Simulation summary

Within BLYP, monoclinic CuO₆V₂ in #12 is found to have a maximum site-projected spin moment of 0.553 μ_B. Experimentally, CuO6V2 (triclinic, P-1) has an ordered moment of 0.72 μB (for Cu, 0 K, powder neutron diffraction with NMR extrapolation).
A two-dimensional structure of ordered NbSe₁.₅S₀.₅ (in-plane εxx = εyy = +0.75%) was studied in GGA-PBE (remark: doubtful), where its work function φ equals 5.68 eV.
orthorhombic CLi in #71 was studied in LDA, where its average volume per atom equals 11.0 Å3/atom. Measurements on it find a volume of 11.99 Å³/atom (diffraction).
cubic HfO₃Sr (uniaxial ε_[110] = +1.6%, ε⊥ = 0) was studied in GGA-PBE, where its min. optical phonon freq. at Γ (imag. as negative) equals -50.47 1/cm, its average ε∞ equals 4.366 and its n∞ (orientational average) equals 2.090.